Computed values

Compound  Space group  Case  Method  Remark  Atomic volume [A^3/atom]  measured
FeNi7  C2/m  -  PBEsol  -  10.5  -
α-gallium oxide  -  -  MS2  -  9.6  Ga2O3 (C2/m): volume = 10.44 Å³/atom (273 K, diffraction)
MoNb3O8  Cmmm, #65  ε_biax = -2% in the (100) plane  PBEsol  doubtful  11.1  -
S3SeSnV  P3m1, #156  uniaxial strain ∥ [1-100]: -3.6%  PBE+D3(BJ)  -  20.2  -